## L12 LaPd3 in Pm-3m
PBE results
cell volume per atom: 18.9 Å^3/atom
expt.: volume = 18.85 Å³/atom (diffraction)

## La3Si2 in P4/mbm, #127
PBEsol results
cell volume per atom: 26.8 Å^3/atom

## Sc5Ge3 in P6_3/mcm, #193
r2SCAN+D4 results
cell volume per atom: 19.9 Å^3/atom

## Fe2BP3O12 in P6_3/m, #176
revTPSS results
cell volume per atom: 11.8 Å^3/atom
expt.: volume = 11.52 Å³/atom (293 K, diffraction)

## cubic BaF2 in Fm-3m, on the r2SCAN structure
AFQMC results
remark: in a supercell of 6 atoms, carried to the infinite crystal by the RPA
cell volume per atom: 19.7 Å^3/atom
expt.: volume = 19.86 Å³/atom (diffraction)

## HfPtSn in F-43m, #216
LAK results
cell volume per atom: 21.9 Å^3/atom
expt.: volume = 20.94 Å³/atom (diffraction)

## 1T-vanadium diselenide in P-3m1, #164
PBE0 results
cell volume per atom: 23.8 Å^3/atom

## Dy4GaSbS9 in Aea2, #41
revPBE+D3 results
cell volume per atom: 20.8 Å^3/atom
expt.: volume = 21.73 Å³/atom (293 K, diffraction)

## lacunar spinel AlV4S8 in F-43m, #216
LDA results
cell volume per atom: 16.1 Å^3/atom

## α-ThSi2-type lanthanum disilicide in I4_1/amd, #141
HSE06 results
cell volume per atom: 21.3 Å^3/atom

## Zn2In2S5 in R3m
r²SCAN results
cell volume per atom: 22.1 Å^3/atom
expt.: volume = 22.00 Å³/atom (diffraction)

## Ba2YInTe5 in Cmc2_1, #36
BLYP results
cell volume per atom: 40.5 Å^3/atom
expt.: volume = 35.49 Å³/atom (153 K, diffraction)